Compound; Symmetry; System; Theory; Result; expt.
Cr3Si-type Mo3Sn; -; point defect Ga_{Mo}, 1 in 24; r2SCAN meta-GGA; "a-axis lattice constant 5.097 angstrom; mean dopant–neighbour distance over the 14 closest atoms 2.974 angstrom; volumetric strain based on volume per atom 0.220 %"; -
monoclinic K2Sn2S5; C2/c, no. 15; point defect Cl_{S} (site 1 of 3), 1 in 20; r2SCAN meta-GGA; "a-axis lattice constant 11.05 angstrom; lattice parameter b 7.774 angstrom; cell parameter along the c axis 11.97 angstrom; mean dopant–neighbour distance over the 2 closest atoms 2.695 angstrom; volumetric strain based on volume per atom 1.287 %"; -
tetragonal InGa2AlSb4; I-4, no. 82; -; r2SCAN meta-GGA; "a-axis lattice constant 6.263 angstrom; cell parameter along the c axis 12.45 angstrom"; -
monoclinic Ge4Si11C; Pm, no. 6; -; r2SCAN meta-GGA; "a-axis lattice constant 6.575 angstrom; lattice parameter b 3.799 angstrom; cell parameter along the c axis 12.58 angstrom"; -
beta-strontium hafnium sulfide; -; -; r2SCAN meta-GGA; "a-axis lattice constant 7.089 angstrom; lattice parameter b 9.745 angstrom; cell parameter along the c axis 6.744 angstrom"; a = 7.05, b = 9.72, c = 6.72 Å (quoted experimental cell, on the paper's own axes)
WMo3CrC5; Amm2; -; r2SCAN meta-GGA; "a-axis lattice constant 2.791 angstrom; lattice parameter b 2.879 angstrom; cell parameter along the c axis 24.81 angstrom"; -
WV2O6; P42/mnm; As substituting for V, 1 in 8; r2SCAN meta-GGA; "a-axis lattice constant 4.647 angstrom; cell parameter along the c axis 8.966 angstrom; mean dopant–neighbour distance over the 6 closest atoms 2.122 angstrom; volumetric strain based on volume per atom 2.259 %"; -
orthorhombic Zr5Al2Sb; Fmmm, no. 69; -; r2SCAN meta-GGA; "a-axis lattice constant 10.38 angstrom; lattice parameter b 10.38 angstrom; cell parameter along the c axis 12.58 angstrom"; -